DFT results

1. Mg6Nb4O15F [Cm, #8]: HSE06 calculated largest E_g near the Fermi energy 3.244 eV, calculated highest occupied to lowest unoccupied eigenvalue gap 2.309 eV, largest single-site spin moment (m_max) 0.735 μB
2. zircon-type ScAsO4 [I41/amd], Si substituting for As, 25% Si: r²SCAN unit cell dimension a 6.726 Å, unit-cell parameter c 6.109 Å, ⟨d⟩ from the doped site to its 4 NNs 1.629 Å, relative change in mean atomic volume -1.079 %
3. ScGaAl [P-6m2, #187]: PBEsol electronic DOS in a window of about ±0.4 eV centered on the Fermi energy 0.367 states/eV per atom
4. MgSc2Pd4Sn (11-20) [R-3m, #166], slab thickness = 11.4 Å: HISS electronic DOS in a window of about ±0.2 eV centered on the Fermi energy 0.346 states/eV per atom
5. YSc2CuAl3Ge2 [Amm2], (010) surface, 11.8 Å film: r²SCAN WF 3.5 eV
6. Ti4Ag3AuZn8 [I4/mmm, #139]: SOGGA (remark: doubtful: it includes the strain energy of another functional's geometry) ΔH_f -0.1 eV per atom
7. Ca2CdO3 [P-3m1], (10-10) surface, 11.7 Å film: HSE06 γ_surf 1.9 J m-2
8. CaSn2S5 [Pmmn], sheet, 2 layers: r2SCAN+rVV10 energy of cleavage 0.3 J m-2
9. YAl [Pm-3m], Sr substituting for Y, 1 in 16: r²SCAN unit cell dimension a 3.616 Å, ⟨d⟩ from the doped site to its 8 NNs 3.198 Å, relative change in mean atomic volume 1.463 %
10. CsBeF3 (0 0 1) [P212121, #19], slab thickness = 12.9 Å: PBEsol γ_surf 0.1 J m-2
11. Ag3Br2Cl2 [P-1, #2]: PBEsol electronic DOS in a window of about ±0.4 eV centered on the Fermi energy 0.378 states/eV per atom
12. Ti3C2N (0 1 0) [Immm, #71], slab thickness = 10.6 Å: r²SCAN average distance from each atom to its closest neighbor 2.079 Å, film thickness (nucleus to nucleus) 8.617 Å, min. internuclear distance 1.999 Å
13. perovskite CdSnO3 (1 0 0), slab thickness = 8.4 Å: HSEsol (remark: doubtful: it includes the strain energy of another functional's geometry) γ_surf 1.4 J m-2
14. CdI2 [P-3m1, #164], Zn_Cd (site 3 of 3), on 1 of 12 sublattice sites: DD-RSH-CAM calculated largest E_g near the Fermi energy 3.817 eV, calculated highest occupied to lowest unoccupied eigenvalue gap 3.817 eV [measured: CdI2 (4-layer polytype, P-3m1): band gap = 3.1 eV (film, 150 nm, 295 K, optical absorption)]
15. Hf2CSn [R-3m]: MS1 electronic DOS in a window of about ±0.4 eV centered on the Fermi energy 0.444 states/eV per atom
16. Ga3PAs2 [C2221, #20]: r2SCAN+SOC (remark: doubtful: it includes the strain energy of another functional's geometry) ΔH_f -0.5 eV per atom